DFT results

Na<sub>2</sub>CuF<sub>4</sub> in P2<sub>1</sub>/c, +1.2% (010) biaxial strain / r2SCAN / unit cell dimension a 3.296 Å / b 9.077 Å / c-axis lattice parameter 5.637 Å / mass density 3.656 g cm⁻³ / mean nearest-neighbour (NN) spacing 2.018 Å / shortest F–X distance (X in the first shell) 1.899 Å; vs measured: Na2CuF4 (P21/c): a = 3.267 Å (single crystal, single-crystal X-ray diffraction, on the paper's own axes)
Ba₂AgCuTe₂F₂ in P4̄m2 / HLE16 / average high-frequency dielectric constant 4.868 / direction-averaged n(0) 2.206
AlGa<sub>3</sub>AsSb<sub>3</sub> in P3m1, +1% (0001) biaxial strain / r2SCAN / perpendicular strain ε<sub>⊥</sub> along the (0001) normal -0.362 %
Mn<sub>2</sub>RuGa<sub>3</sub> in P4/mmm / r2SCAN / mass density 8.201 g cm⁻³ / mean nearest-neighbour (NN) spacing 2.623 Å / unit cell dimension a 3.020 Å / c-axis lattice parameter 18.66 Å / mean distance d<sub>avg</sub> of the 12 nearest atoms from the Ru site 2.720 Å
YNi2B2 in Fddd / PBEsol / volume per atom 12.0 A^3/atom
Cd<sub>3</sub>HgS<sub>2</sub>Te<sub>2</sub> in R3m / HISS+SOC / volume per atom 29.6 A^3/atom
Na<sub>2</sub>TlPO<sub>4</sub> in I-42m / HSE06 / electron effective mass m* 0.66 m0
Ti<sub>4</sub>IrNi<sub>3</sub> in R-3m, -1.6% (0001) biaxial strain / HSE03 / volume per atom 13.6 A^3/atom
Sr<sub>2</sub>PtAg in R3m / PET-MAD-S 1.6 (machine-learned potential) / C44 12.14 GPa / polycrystalline Poisson's ratio ν (Hill average) 0.330 / longitudinal sound velocity v<sub>l</sub> (polycrystalline) 3.081 km s⁻¹ / S-wave velocity of the polycrystalline material 1.552 km s⁻¹ / θ<sub>D</sub>^el 158.2 K
rutile (titanium dioxide) / GFN1-xTB (tight binding) / volume per atom 9.3 A^3/atom; vs measured: volume 10.39 Å³/atom (diffraction)
Zr<sub>4</sub>MoGa<sub>3</sub> in I4/mcm, under 16 GPa pressure / HSE12s / calculated band gap E<sub>g</sub> 0.00 eV
Mn<sub>3</sub>FePb<sub>2</sub>F<sub>12</sub> in C2 / LDA+U / electron effective mass m* 0.62 m0
CsRbOsO<sub>4</sub> in I-4, I-4-ordered, unlike-pair fraction 78% / TM / formation energy -1.31 eV per atom
CsInSnF<sub>6</sub> in P312 / TASK / electron effective mass m* 1.42 m0
Y<sub>2</sub>RuNiGe<sub>4</sub> in Amm2 / SevenNet-0 (machine-learned potential) / formation energy -0.69 eV per atom
RuCo<sub>4</sub>Ni in Amm2 / SevenNet-l3i5 (machine-learned potential) / volume per atom 11.2 A^3/atom
Mg2Ga2Te2Se3 in P-3m1 / PBEsol+D3(BJ) / formation energy -0.64 eV per atom
C<sub>6</sub>H<sub>2</sub>Cl<sub>2</sub>O<sub>4</sub> in P2<sub>1</sub>/c, (001) in-plane biaxial strain of +2%, no out-of-plane cell relaxation / r2SCAN / harmonic average of the effective mass of holes over crystal directions 3.624 m0
FePdMn<sub>2</sub>N in P4/mmm / PBEsol / formation energy -0.23 eV per atom
W3S2Se4 in P3m1 / rev-vdW-DF2 / formation energy -0.67 eV per atom
SrCu<sub>7</sub>O<sub>12</sub> in Im-3 / MACE-MPA-0 (machine-learned potential) / volume per atom 10.1 A^3/atom
stannite-type Cu<sub>2</sub>HgSnSe<sub>4</sub>, (001) in-plane biaxial strain of +2.4%, no out-of-plane cell relaxation / PBEsol / calculated band gap E<sub>g</sub> 0.00 eV; vs measured: unstrained Cu2HgSnSe4 (stannite, I-42m): band gap 0.17 eV (300 K, direct)
Ba<sub>2</sub>Hg<sub>4</sub>Si<sub>3</sub>GeO<sub>14</sub> in Pm / r2SCAN / mass density 6.609 g cm⁻³ / mean nearest-neighbour (NN) spacing 1.843 Å / unit cell dimension a 7.108 Å / b 7.179 Å / c-axis lattice parameter 7.971 Å / conventional unit cell angle β 115.8 deg
purple plague (AuAl<sub>2</sub>) / r2SCAN+D4 / C44 58.30 GPa / polycrystalline Poisson's ratio ν (Hill average) 0.334 / longitudinal sound velocity v<sub>l</sub> (polycrystalline) 4.868 km s⁻¹ / S-wave velocity of the polycrystalline material 2.433 km s⁻¹ / θ<sub>D</sub>^el 310.7 K; vs measured: Debye temperature 192 K (from 197Au recoil-free fraction, Mössbauer recoil-free fraction)